First-principles data

AgY$_{2}$NaSe$_{4}$ in P2/m, no. 10, -3% [010] uniaxial strain by r²SCAN0 => theoretical minimum direct energy gap 3.595 eV, ΔE vs. the undeformed cell 6.638 meV atom⁻¹, applied uniaxial stress (σ > 0 for tension) -2.815 GPa
InCdRbBr$_{6}$ in P312, no. 149 by PBEsol => V/N 36.1 Å³/atom
Ti$_{4}$BO in P2/m, no. 10 by MACE-MPA-0 (machine-learned potential) => formation energy -1.09 eV/atom
ruthenium disulfide in P4$_{2}$/mnm, no. 136 by GAM => theoretical E$_{g}$ 0.00 eV [experiment: RuS2 (Pa-3): band gap 1.38 eV]
TiHfGe$_{2}$O$_{8}$ in I$\bar{4}$, no. 82, under an applied pressure of 8 GPa by PBEsol (remark: without LO-TO splitting) => highest optical phonon frequency at Γ 809 cm^-1
Sc$_{4}$Se$_{3}$O$_{4}$ in Amm2, no. 38 by PBEsol => V/N 15.0 Å³/atom
tetragonal lanthanum vanadate by r²SCAN0 => theoretical E$_{g}$ 5.58 eV [experiment: LaVO4 (monoclinic monazite, P21/c): band gap 3.4 eV (powder, 300 K, diffuse reflectance)]
Zn$_{4}$Si in I$\bar{4}$2m, no. 121 by LDA => formation energy 0.30 eV/atom